Calculated properties

formula	space group	functional	remark	result	expt.
D03 triiron aluminide	-	MS2	-	isotropic shear modulus 115 GPa; isotropic Young's modulus 284 GPa; isotropic Poisson's ratio 0.235; elastic constant C11 258 GPa; elastic constant C12 139 GPa; elastic constant C13 139 GPa	Young's modulus = 140 GPa (DO3, nominal Fe3Al, alloy listed with about 2.5 wt% Cr and 1 wt% Nb), C11 = 179 GPa (sound velocities), C12 = 130.61 GPa (DO3)
NaSi3BO8	P-1	BEEF-vdW	-	isotropic shear modulus 49.4 GPa; isotropic Young's modulus 122 GPa; isotropic Poisson's ratio 0.232; elastic constant C11 219 GPa; elastic constant C12 16.0 GPa; elastic constant C13 48.8 GPa	-
Ba4Ru3O10	Cmce	r²SCAN+D3	-	isotropic shear modulus 50.7 GPa; isotropic Young's modulus 132 GPa; isotropic Poisson's ratio 0.304; elastic constant C11 190 GPa; elastic constant C12 78.4 GPa; elastic constant C13 70.8 GPa	-
orthorhombic calcium metastannate	-	DFT-PBE	-	isotropic shear modulus 77.3 GPa; isotropic Young's modulus 196 GPa; isotropic Poisson's ratio 0.271; elastic constant C11 265 GPa; elastic constant C12 87.5 GPa; elastic constant C13 101 GPa	shear modulus = 88 GPa (powder, ultrasonic interferometry)
SrIn2As2	P6_3/mmc	vdW-DF2	-	isotropic shear modulus 23.2 GPa; isotropic Young's modulus 56.5 GPa; isotropic Poisson's ratio 0.216; elastic constant C11 64.8 GPa; elastic constant C12 14.0 GPa; elastic constant C13 18.8 GPa	-
hexagonal tantalum diboride	-	DFT (LDA)	-	isotropic shear modulus 221 GPa; isotropic Young's modulus 544 GPa; isotropic Poisson's ratio 0.228; elastic constant C11 653 GPa; elastic constant C12 150 GPa; elastic constant C13 226 GPa	shear modulus = 228 GPa (powder), Young's modulus = 551 GPa (powder)
cadmium monoantimonide	Pbca	BEEF-vdW	-	isotropic shear modulus 16.1 GPa; isotropic Young's modulus 41.8 GPa; isotropic Poisson's ratio 0.298; elastic constant C11 46.3 GPa; elastic constant C12 26.5 GPa; elastic constant C13 22.4 GPa	-
PtAs2	Pa-3	rVV10	-	isotropic shear modulus 75.8 GPa; isotropic Young's modulus 189 GPa; isotropic Poisson's ratio 0.244; elastic constant C11 263 GPa; elastic constant C12 52.8 GPa; elastic constant C13 52.8 GPa	-
CsCl-type cobalt monoaluminide	-	RPBE	-	isotropic shear modulus 113 GPa; isotropic Young's modulus 278 GPa; isotropic Poisson's ratio 0.227; elastic constant C11 286 GPa; elastic constant C12 112 GPa; elastic constant C13 112 GPa	Young's modulus = 300 GPa
Be3Al2Si6O18	P6/mcc	RPBE	-	isotropic shear modulus 71.0 GPa; isotropic Young's modulus 186 GPa; isotropic Poisson's ratio 0.308; elastic constant C11 275 GPa; elastic constant C12 114 GPa; elastic constant C13 105 GPa	shear modulus = 79.2 GPa (beryl, single crystal, 298 K), Poisson's ratio = 0.309 (beryl, single crystal, 298 K, sample of density 2.698 g/cm3, Hill average from single-crystal elastic constants, ultrasonic pulse), C11 = 310 GPa (beryl), C12 = 128.9 GPa (hexagonal, single crystal, 298 K), C13 = 118.5 GPa (hexagonal, single crystal, 298 K)
β-silver monoiodide	P6_3mc	AM05	-	isotropic shear modulus 7.28 GPa; isotropic Young's modulus 20.2 GPa; isotropic Poisson's ratio 0.387; elastic constant C11 40.1 GPa; elastic constant C12 26.1 GPa; elastic constant C13 22.6 GPa	shear modulus = 4.4 GPa (β), Young's modulus = 12 GPa (β), Poisson's ratio = 0.4 (β), C11 = 29.3 GPa (β, single crystal, 298 K, constant electric field), C12 = 21.3 GPa (wurtzite, 298 K), C13 = 19.6 GPa (β, single crystal, 298 K, constant electric field)
orthorhombic BeSiN2	Pna21	optB86b-vdW	-	isotropic shear modulus 176 GPa; isotropic Young's modulus 418 GPa; isotropic Poisson's ratio 0.190; elastic constant C11 498 GPa; elastic constant C12 121 GPa; elastic constant C13 76.8 GPa	-
ferrous chromite	Fd-3m	BLYP	-	isotropic shear modulus 73.1 GPa; isotropic Young's modulus 191 GPa; isotropic Poisson's ratio 0.309; elastic constant C11 241 GPa; elastic constant C12 129 GPa; elastic constant C13 129 GPa	shear modulus = 104.9 GPa (chromite, spinel, single crystal, 298 K), C11 = 322.5 GPa (chromite, single crystal, 298 K), C12 = 143.7 GPa (chromite, single crystal, 298 K)
cubic Laves phase LaAl2	Fd-3m	BEEF-vdW	-	isotropic shear modulus 47.9 GPa; isotropic Young's modulus 117 GPa; isotropic Poisson's ratio 0.219; elastic constant C11 143 GPa; elastic constant C12 32.3 GPa; elastic constant C13 32.3 GPa	C11 = 144 GPa
B2 thallium monochloride	-	DFT-PBE	-	isotropic shear modulus 7.77 GPa; isotropic Young's modulus 20.9 GPa; isotropic Poisson's ratio 0.343; elastic constant C11 40.0 GPa; elastic constant C12 13.2 GPa; elastic constant C13 13.2 GPa	shear modulus = 9.43 GPa (CsCl type, 298 K, Hill average from single-crystal constants, ultrasonic pulse), Young's modulus = 24 GPa, Poisson's ratio = 0.33, C11 = 40.1 GPa (single crystal), C12 = 15.5 GPa (cubic, single crystal, 298 K)
cubic Laves phase cerium dialuminide	-	revPBE+D3	-	isotropic shear modulus 53.9 GPa; isotropic Young's modulus 132 GPa; isotropic Poisson's ratio 0.224; elastic constant C11 176 GPa; elastic constant C12 31.7 GPa; elastic constant C13 31.7 GPa	Poisson's ratio = 0.168
rock-salt yttrium monoantimonide	Fm-3m	DFT (LDA)	-	isotropic shear modulus 40.2 GPa; isotropic Young's modulus 101 GPa; isotropic Poisson's ratio 0.260; elastic constant C11 176 GPa; elastic constant C12 17.4 GPa; elastic constant C13 17.4 GPa	-
bismuth zinc oxyborate	Pba2	revPBE+D3	-	isotropic shear modulus 45.2 GPa; isotropic Young's modulus 118 GPa; isotropic Poisson's ratio 0.307; elastic constant C11 166 GPa; elastic constant C12 69.2 GPa; elastic constant C13 69.5 GPa	-
Ti2GaN	P63/mmc	DFT-PBE	-	isotropic shear modulus 110 GPa; isotropic Young's modulus 267 GPa; isotropic Poisson's ratio 0.218; elastic constant C11 299 GPa; elastic constant C12 77.2 GPa; elastic constant C13 97.7 GPa	-
δ-niobium(III) nitride	-	BLYP	-	isotropic shear modulus 112 GPa; isotropic Young's modulus 296 GPa; isotropic Poisson's ratio 0.324; elastic constant C11 579 GPa; elastic constant C12 130 GPa; elastic constant C13 130 GPa	shear modulus = 165 GPa (Voigt average of elastic constants measured by neutron scattering), Young's modulus = 400 GPa (sound velocity), Poisson's ratio = 0.26 (sound velocity), C11 = 608 GPa (295 K, neutron scattering), C12 = 134 GPa (295 K, neutron scattering)
skutterudite iridium triarsenide	-	revPBE+D3	-	isotropic shear modulus 90.9 GPa; isotropic Young's modulus 226 GPa; isotropic Poisson's ratio 0.243; elastic constant C11 281 GPa; elastic constant C12 79.7 GPa; elastic constant C13 79.7 GPa	-
manganese(II) metasilicate	P2_1/c	r²SCAN+D3	D3 may have made this false	isotropic shear modulus 48.7 GPa; isotropic Young's modulus 123 GPa; isotropic Poisson's ratio 0.266; elastic constant C11 209 GPa; elastic constant C12 93.5 GPa; elastic constant C13 81.5 GPa	-
Mn7SiO12	I41/acd	PBE+U	-	isotropic shear modulus 47.1 GPa; isotropic Young's modulus 128 GPa; isotropic Poisson's ratio 0.360; elastic constant C11 237 GPa; elastic constant C12 103 GPa; elastic constant C13 108 GPa	-
paraguanajuatite (dibismuth triselenide)	-	optB88-vdW	-	isotropic shear modulus 20.2 GPa; isotropic Young's modulus 50.6 GPa; isotropic Poisson's ratio 0.249; elastic constant C11 79.8 GPa; elastic constant C12 22.8 GPa; elastic constant C13 20.8 GPa	Bi2Se3 (rhombohedral, R-3m): Young's modulus = 58.6 GPa (298 K, 360 nm polycrystalline (001)-oriented film on sapphire, nanoindentation)
inverse spinel magnesium thioindate	Imma	BLYP	-	isotropic shear modulus 25.2 GPa; isotropic Young's modulus 65.8 GPa; isotropic Poisson's ratio 0.306	-
α-copper indium selenide	-	vdW-DF2	-	isotropic shear modulus 17.7 GPa; isotropic Young's modulus 46.7 GPa; isotropic Poisson's ratio 0.316; elastic constant C11 56.0 GPa; elastic constant C12 35.3 GPa; elastic constant C13 35.1 GPa	shear modulus = 21.81 GPa (polycrystal, 295 K, from pulse-echo speeds of sound), Young's modulus = 58.94 GPa (polycrystal, 295 K, from pulse-echo speeds of sound), Poisson's ratio = 0.35 (polycrystal, 295 K, from pulse-echo speeds of sound)
orthorhombic CuFe2S3	-	r²SCAN0	-	isotropic shear modulus 24.5 GPa; isotropic Young's modulus 65.5 GPa; isotropic Poisson's ratio 0.339; elastic constant C11 101 GPa; elastic constant C12 43.2 GPa; elastic constant C13 46.5 GPa	-
zinc telluride	F-43m	rVV10	-	isotropic shear modulus 21.2 GPa; isotropic Young's modulus 54.8 GPa; isotropic Poisson's ratio 0.291; elastic constant C11 61.8 GPa; elastic constant C12 34.7 GPa; elastic constant C13 34.7 GPa	shear modulus = 23.5 GPa, Young's modulus = 61.3 GPa (bulk sample, nanoindentation), Poisson's ratio = 0.3, C11 = 71.1 GPa (B3, single crystal, 295 K), C12 = 42.3 GPa
smithsonite (zinc(II) carbonate)	R-3c	r²SCANh	-	isotropic shear modulus 60.0 GPa; isotropic Young's modulus 157 GPa; isotropic Poisson's ratio 0.311; elastic constant C11 274 GPa; elastic constant C12 120 GPa; elastic constant C13 85.2 GPa	-
magnesium aluminium oxide spinel	-	PBE+D3	-	isotropic shear modulus 98.4 GPa; isotropic Young's modulus 252 GPa; isotropic Poisson's ratio 0.278; elastic constant C11 263 GPa; elastic constant C12 152 GPa; elastic constant C13 152 GPa	shear modulus = 108 GPa, Young's modulus = 238 GPa (spinel, ceramic, 298 K), Poisson's ratio = 0.26 (spinel, polycrystal), C11 = 292.2 GPa (spinel, single crystal), C12 = 155.4 GPa (spinel, single crystal, MHz ultrasonics)
carbon	Fd-3m	DFT (r2SCAN)	-	isotropic shear modulus 551 GPa; isotropic Young's modulus 1176 GPa; isotropic Poisson's ratio 0.0671; elastic constant C11 1116 GPa; elastic constant C12 121 GPa; elastic constant C13 121 GPa	shear modulus = 530.6 GPa (diamond, 300 K), Young's modulus = 1000 GPa (diamond, 298 K), Poisson's ratio = 0.07 (diamond, indenter), C11 = 1076 GPa (diamond, 300 K), C12 = 125 GPa (diamond, single crystal, 298 K, adiabatic)
cubic scandium(III) fluoride	-	vdW-DF-cx	-	isotropic shear modulus 42.2 GPa; isotropic Young's modulus 110 GPa; isotropic Poisson's ratio 0.303; elastic constant C11 244 GPa; elastic constant C12 17.9 GPa; elastic constant C13 17.9 GPa	-